Calculated properties

With vdW-DF2, we obtain for orthorhombic Sc₂Si₃ in Fdd2, no. 43 a density of states within about 0.2 eV of the Fermi level of 0.381 states/eV per atom.
Calculations on KCdSbCl6 in P312 (-1% biaxial strain in the (0001) plane) with PBEsol yield a volume of 30 Å³/atom.
Calculations on Nb3Mo4 in R-3m with PET-OMAD-S (machine-learned potential) (remark: without LO-TO splitting) yield a highest zone-center phonon frequency of 238 cm-1.
With PET-OMAD-S+D3(BJ) (machine-learned potential), we obtain for rhombohedral InAl₃PSb₃ in R3m, no. 160 (-1% axial strain in the [112̄0] direction) a lowest optical phonon at the zone centre (negative if imaginary) of 36.86 cm⁻¹.
Calculations on tetragonal Ga₂Te₅ in I4/m, no. 87 (strained +3.6% in shear between [001] and [110]) with DD-PBE0+SOC yield a computed smallest direct gap of 1.394 eV. In experiments on Ga2Te5 (I4/m), the smallest direct gap is 1.36 eV (film, optical absorption corrected for scattering).
Calculations on rhombohedral BaLa₂SnO₆ in R3, no. 146 (with the lattice vectors of SrLa₂SnO₆) with r2SCAN yield a computed band gap of 4.1 eV.
With MACE-MPA-0 (machine-learned potential), we obtain for cubic Ta₃Ni in Pm3̄n, no. 223 a volume of 16 Å³/atom.
With r2SCAN, we obtain for KF2H in P63/mmc a formation energy of -2.4 eV/atom. Experimentally, KF2H (I4/mcm) has a formation enthalpy of -927.7 kJ/mol (298.15 K).
With optB86b-vdW, we obtain for Fe2NiRu5 in I4/mmm a density of states within about 0.2 eV of the Fermi level of 1.264 states/eV per atom.
Calculations on tetragonal CsRbCa₂Bi₂ in P4mm, no. 99 with PET-MAD-S 1.6 (machine-learned potential) yield a shear modulus (Hill average) of 10.45 GPa, a Young's modulus (Hill average) of 25.62 GPa, an elastic constant C11 of 37.07 GPa, an elastic constant C12 of 2.25 GPa, an elastic constant C13 of 9.14 GPa and an elastic constant C33 of 25.22 GPa.
Calculations on tetragonal SrPtMg₂Si in I4mm, no. 107 with PET-OMAD-S (machine-learned potential) yield a volume of 22 Å³/atom.
With r2SCAN, we obtain for MgZnO2 in P-6m2 (+1% biaxial strain in the (10-10) plane) a computed band gap of 1.8 eV. When Mg0.5Zn0.5O (alloy) is measured, the band gap is 4.5 eV (film).
Calculations on monoclinic Ga₅AlNP₅ in Cm, no. 8 with r2SCAN yield a mean distance from Ga to its nearest neighbour of 2.168 Å.
Calculations on tetragonal MgLu₂Zn in P4/mmm, no. 123 with vdW-DF2 yield a volume of 24 Å³/atom.
With PBEsol, we obtain for rhombohedral Sr₂RuGa in R3m, no. 160 (under an applied pressure of 4.5 GPa) a volume of 27 Å³/atom.
With SOGGA, we obtain for cubic Al₃InSe₄ in Pm3̄m, no. 221 a formation energy of -0.4 eV/atom.
With r2SCAN, we obtain for orthorhombic HgPbSe₂ in Pmc2₁, no. 26 a density of 7.015 g/cm³, a mean distance to the nearest neighbour of 2.720 Å, a lattice constant a of 4.334 Å, a lattice constant b of 9.253 Å, a lattice constant c of 6.679 Å and a mean distance from the Pb site to its 4 nearest neighbours of 3.004 Å.
Calculations on rhombohedral GaAl₃Sb₃As in R3m, no. 160 with r2SCAN yield a density of 4.441 g/cm³, a mean distance to the nearest neighbour of 2.587 Å, a lattice constant a of 4.276 Å, a lattice constant c of 41.87 Å and a mean distance from the Sb site to its 4 nearest neighbours of 2.643 Å.
With PET-OMat-S (machine-learned potential), we obtain for trigonal Ba₃P₂O₂Se₆ in P3̄m1, no. 164 (under biaxial strain of +1.5% in the (0001) plane) a volume of 30 Å³/atom.
With PET-OMAD-S (machine-learned potential), we obtain for orthorhombic RbMgAuSe₂ in Cmme, no. 67 a formation energy of -0.9 eV/atom.
Calculations on tetragonal Hf₂PtH₂ in I4/mmm, no. 139 with r2SCAN yield a volume of 13 Å³/atom.
With PBEsol, we obtain for rhombohedral Ga₃Al₂PAs₄ in R3m, no. 160 (with the lattice vectors of In₃Al₂PAs₄) (remark: without LO-TO splitting) a highest zone-center phonon frequency of 325 cm-1.
Calculations on chalcopyrite ZnSiP₂ in I4̄2d, no. 122 with HSE06 yield a computed smallest direct gap of 2.028 eV. Experimentally, ZnSiP2 (I-42d) has a smallest direct gap of 2.96 eV (300 K, electroreflectance).
Calculations on tetragonal AlB₂P₂As in I4̄m2, no. 119 (under biaxial strain of +1.5% in the (100) plane) with r2SCAN (remark: without LO-TO splitting) yield a highest zone-center phonon frequency of 687 cm-1.
Calculations on W2NiAl3 in R-3m (-4.5% uniaxial strain along [0001], other dimensions held) with HSE06 yield a density of states within about 0.2 eV of the Fermi level of 0.274 states/eV per atom, an energy relative to the unstrained cell of 46.51 meV/atom and a uniaxial stress, positive in tension of -25.80 GPa.
Calculations on KLiO in I4/mmm with MACE-MPA-0 (machine-learned potential) yield a bulk modulus of 25 GPa.
Calculations on trigonal HgZn₃S₃Se in P3m1, no. 156 with PBEsol yield a volume of 21 Å³/atom.
With HSE06, we obtain for orthorhombic MgGeAs₂ in Pna2₁, no. 33 a computed band gap of 1.6 eV.
Calculations on rhombohedral CaY₂Al₉ in R3̄m, no. 166 with HSE06 yield a computed band gap of 0.0 eV.
With PBEsol, we obtain for trigonal CsRb₃K₂As₂ in P3m1, no. 156 (-1% axial strain in the [0001] direction) a density of states within about 0.2 eV of the Fermi level of 0.501 states/eV per atom, an energy relative to the unstrained cell of 0.298 meV/atom and a uniaxial stress, positive in tension of -0.242 GPa.
Calculations on tetragonal AuSn₂In in P4/mmm, no. 123 with PBEsol yield a volume of 23 Å³/atom.
Calculations on monoclinic HgPb₂ZnTe₄ in C2/m, no. 12 (with the lattice vectors of HgSn₂ZnTe₄) with r²SCAN+rVV10 yield a computed band gap of 0.0 eV.